Crystal, Space group, System, Method, Remark, Result, expt.
orthorhombic Na2CrO4, Cmcm, -, LDA, doubtful, atomic volume 12.8 A^3/atom, volume = 13.84 Å³/atom (diffraction)
orthorhombic WVS4, "Cmmm, no. 65", -, PBE, -, crystallographic density Dx 5.539 g/cc; mean nearest-neighbour distance 2.352 angstrom; cell parameter a 8.134 angstrom; b lattice parameter 8.273 angstrom; c-axis length 3.234 angstrom; ⟨d⟩ from the S site to its 3 NNs 2.366 angstrom, -
hexagonal Sr3Cr2WO9, "P6_3/mmc, no. 194", -, PBE+U, -, cell parameter a 5.646 angstrom; c-axis length 14.03 angstrom, -
orthorhombic In3GaPSb3, "Pmm2, no. 25", +1.2% uniaxial strain along [001], PET-MAD-S 1.6 (machine-learned potential), -, atomic volume 31.0 A^3/atom, -
tetragonal Pb2HfTiO6, "I4/m, no. 87", +0.8% biaxial strain in the (001) plane, PBE, -, E_strain 1.441 meV atom⁻¹; average in-plane stress (tensile positive) 2.188 GPa, -
cubic PbRuO3, "Pm-3m, no. 221", -, PET-OMat-S (machine-learned potential), -, atomic volume 12.7 A^3/atom, -
Te2Se7, P1, -, SCAN, doubtful: it includes the strain energy of another functional's geometry, formation enthalpy 0.03 eV atom⁻¹, -
AuPb2, I4/mcm, -, PBE, -, atomic volume 26.9 A^3/atom, volume = 25.13 Å³/atom (diffraction)
B1 PbS, -, started as Pmmn, r²SCAN+rVV10, -, "isotropic shear modulus μ (Hill approximation) 33.09 GPa; Hill-averaged Young's modulus 84.02 GPa; energy relative to the rock-salt phase -0.44 meV atom⁻¹; Hill-averaged Poisson ratio 0.269; speed of sound (longitudinal, polycrystalline) 3.720 km s⁻¹; S-wave velocity of the polycrystalline material 2.090 km s⁻¹", "shear modulus = 34.3 GPa (treated as isotropic solid), Young's modulus = 70.2 GPa (300 K, ultrasonic pulse-echo), Poisson's ratio = 0.276 (isotropic average of measured elastic constants), longitudinal speed of sound = 3.75 km/s (298 K), transverse speed of sound = 1900 m/s (300 K, ultrasonic pulse-echo)"
cubic Au3Cu, "Pm-3m, no. 221", +0.5% biaxial strain in the (001) plane, PBE, -, atomic volume 16.6 A^3/atom, unstrained Au3Cu (Pm-3m): volume = 17.07 Å³/atom (diffraction)
orthorhombic MgTiH3, "Cmcm, no. 63", -, LDA, -, density of states N(E) averaged over approximately EF ± 0.2 eV 0.342 states/eV per atom, -
monoclinic SnGe4Se5, "Cm, no. 8", -, PBEsol, -, atomic volume 22.8 A^3/atom, -
B6N5Sb, Cm, -, LDA, -, density of states N(E) averaged over approximately EF ± 0.4 eV 0.148 states/eV per atom, -
trigonal Al2Cu, "P-3m1, no. 164", -, PET-OMat-S (machine-learned potential), -, atomic volume 14.7 A^3/atom, Al2Cu (I4/mcm): volume = 14.96 Å³/atom (diffraction)
FeB-type TiSi, "Pnma, no. 62", -1.5% uniaxial strain along [001], PET-MAD-S 1.6 (machine-learned potential), -, atomic volume 14.7 A^3/atom, -
PtAgCu2, P2/m, +1% biaxial strain in the (001) plane, EAM (force field), -, atomic volume 13.8 A^3/atom, -
rhombohedral AgLiTaNbO6, "R3, no. 146", -, r²SCAN, doubtful: it includes the strain energy of another functional's geometry, formation enthalpy -2.53 eV atom⁻¹, -
orthorhombic Ba2SrTi3O9, "Cmmm, no. 65", -1.2% uniaxial strain along [010], PBE, -, longest Ba bond length in the first coordination shell 2.846 angstrom; average transverse strain 0.283 %, -
GaTe, -, "sheet, +1% biaxial strain in its plane", PBEsol, -, effective mass of electrons 0.27 m0, -
β-BiI, C2/m, -, PBE+D3(BJ), -, atomic volume 39.6 A^3/atom, volume = 39.78 Å³/atom (diffraction)
hcp Au, "P6_3/mmc, no. 194", -, PBE, -, wavenumber of the lowest-lying optical phonon at the Brillouin zone centre (negative if imaginary) 36.44 1/cm, -
hexagonal LiNbS2, "P-6m2, no. 187", -, SevenNet-0 (machine-learned potential), -, K0 63 GPa, -
rhombohedral RbAuC2N2, "R-3, no. 148", +0.8% biaxial strain in the (0001) plane, PET-OMat-S (machine-learned potential), -, E_strain 0.072 meV atom⁻¹; average in-plane stress (tensile positive) 0.057 GPa, -
orthorhombic Hf3VCN3, "Amm2, no. 38", on the lattice of Ti3VCN3, PBEsol, -, calculated bandgap 0.00 eV, -